DFT results

According to DFT (PBE), bismuth phosphide (BiP) (space group P-6m2, hexagonal) has an electronic density of states near the Fermi level (within about 0.2 eV) of 0.478 states/eV per atom and a total-energy difference E − E_R3m of 210.7 meV/atom.
According to DFT (PBE), lead zirconium tin oxide (Pb₂ZrSnO₆) (space group Fm-3m, cubic) (at 5 GPa) has a theoretical E_gap of 2.6 eV.
When unstrained B2Fe5Si (tetragonal Cr5B3-type, I4/mcm) is measured, the saturation moment per atom is 1.169 μB (powder, 10 K, M(H) magnetisation). At the DFT (PBE) level, B₂Fe₅Si (space group I4/mcm, tetragonal) (+1.5% uniaxial strain along [001], other dimensions held) shows a total magnetic moment per atom of 1.1 Bohr magnetons per atom.
According to PET-OMAD-S (machine-learned potential), In2AsBi (space group P-4m2) has an average volume per atom of 26 Å³ per atom.
According to DFT (PBE), gadolinium cobalt silicide (GdCo₂Si₂) (space group I4/mmm, tetragonal) (-1.2% uniaxial strain along [001]) has an average volume per atom of 15 Å³ per atom.
According to DFT (PBE), Sr2BiNbO6 (space group P4/mmm) (remark: doubtful) has an electron effective mass of 1.66 m₀.
According to DFT (PBE), willemite-II Si3N4 (space group I-43d) (+1% biaxial strain in the (111) plane) (remark: doubtful) has a hole effective mass (harmonic mean over directions) of 1.320 m₀ and an elastic strain energy of 3.455 meV/atom.
According to DFT (PBE), hafnium zirconium oxide (HfZr₃O₈) (space group Cmmm, orthorhombic) has a hole effective mass (harmonic mean over directions) of 2.036 m₀.